monoclinic AlCuCo (Pm) (at 5 GPa) was studied in DFT-PBE, where its total magnetic moment per atom equals 0.2 Bohr magnetons per atom.
hexagonal MnCdAsCl (P-6m2) was studied in DFT (LDA), where its total magnetic moment per atom equals 1.2 Bohr magnetons per atom.
Within DFT-PBE, SrPbRu2O6 (Imm2) is found to have a total magnetic moment per atom of 0.4 Bohr magnetons per atom.
monoclinic Fe3Na4O6 (C2/m) was studied in PBE+U, where its total magnetic moment per atom equals 0.0 Bohr magnetons per atom.
Within DFT-r2SCAN, hexagonal CrRb3Ge2O7 (P63/mmc) is found to have a total magnetic moment per atom of 0.2 Bohr magnetons per atom.
Measurements on unstrained Cr2FeO4 (Fd-3m) find a saturation moment per atom of 0.1143 μB (powder). Within AM05, chromite (Cr2FeO4) (biaxial ε_∥ = +2%, (001) plane) is found to have a total magnetic moment per atom of 0.3 Bohr magnetons per atom.
Within DFT-r2SCAN, orthorhombic MnLi3Rb2O4 (Ibam) is found to have a total magnetic moment per atom of 0.4 Bohr magnetons per atom.
monoclinic Ni2CsP6O18 (C2/m) was studied in PBE+U, where its total magnetic moment per atom equals 0.1 Bohr magnetons per atom.
cubic FeCu6GeS8 (F-43m) (at 20 GPa) was studied in DFT (LDA), where its total magnetic moment per atom equals 0.0 Bohr magnetons per atom.
tetragonal MnBaSb2 (I4/mmm) (biaxial ε_∥ = -2.4%, (100) plane) was studied in DFT-PBEsol, where its total magnetic moment per atom equals 0.0 Bohr magnetons per atom.
A nanosheet of MoVO5 was studied in DFT-PBEsol (remark: doubtful), where its total magnetic moment per atom equals 0.1 Bohr magnetons per atom.
Within DFT-PBE, monoclinic ZnCdCu2O4 (Cm) is found to have a total magnetic moment per atom of 0.2 Bohr magnetons per atom.
Within LAK, MnFe2Ni9 (Cmmm) (-1.5% biaxial strain in the (100) plane) is found to have a total magnetic moment per atom of 1.4 Bohr magnetons per atom.
Within DFT-r2SCAN, orthorhombic Ni2CdLiF7 (Imma) is found to have a total magnetic moment per atom of 0.0 Bohr magnetons per atom.
rhombohedral Ni3Co3Cu2 (R-3m) was studied in DFT-PBEsol, where its total magnetic moment per atom equals 0.8 Bohr magnetons per atom.
In the lab, PtFe (P4/mmm) at ambient pressure shows a net moment of 1.7 μB/atom. Within DFT-PBE, fct PtFe (at 20 GPa) is found to have a total magnetic moment per atom of 1.6 Bohr magnetons per atom.
In the lab, Co (fcc, Fm-3m) shows a saturation moment per atom of 1.7 μB (approximate value). Within DFT-PBEsol, Co (Fm-3m) (spins ferromagnetic) is found to have a total magnetic moment per atom of 1.6 Bohr magnetons per atom.
tetragonal CdMnBa2O4 (P4/mmm) (biaxial ε_∥ = +2.4%, (001) plane) was studied in DFT-PBEsol, where its total magnetic moment per atom equals 0.0 Bohr magnetons per atom.
Within DFT-r2SCAN, cubic Ni2FeO4 (Fd-3m) is found to have a total magnetic moment per atom of 0.3 Bohr magnetons per atom.
Within DFT-r2SCAN, CdCl2-type NiCl2 (R-3m) (+2% biaxial strain in the (0001) plane) is found to have a total magnetic moment per atom of 0.7 Bohr magnetons per atom.
Within WC, rutile VO2 is found to have a total magnetic moment per atom of 0.3 Bohr magnetons per atom.
Within DFT-PBEsol, hexagonal Gd2O3 (-2% uniaxial deformation along [11-20]) is found to have a total magnetic moment per atom of 2.8 Bohr magnetons per atom.
Within optB86b-vdW, Fe3Co4Pt5 (Pmmm) is found to have a total magnetic moment per atom of 1.4 Bohr magnetons per atom.
Within DFT-PBE, trigonal Sn7ZnV10 (P-31m) is found to have a total magnetic moment per atom of 0.3 Bohr magnetons per atom.